First-principles data

formula; space group; system; lab value; theory; result
SnMoS3Se; P3m1; -; -; rVV10; softest optical mode frequency at q = 0 (negative if unstable) -78.41 1/cm
Ga3AlO6; Cm, #8; under uniaxial strain of +3.6% in the [100] direction; Al0.5Ga1.5O3 (alloy, monoclinic beta, C2/m): band gap 5.15 eV (film, XPS energy loss onset); DFT-r2SCAN; calculated minimum direct band gap 3.269 eV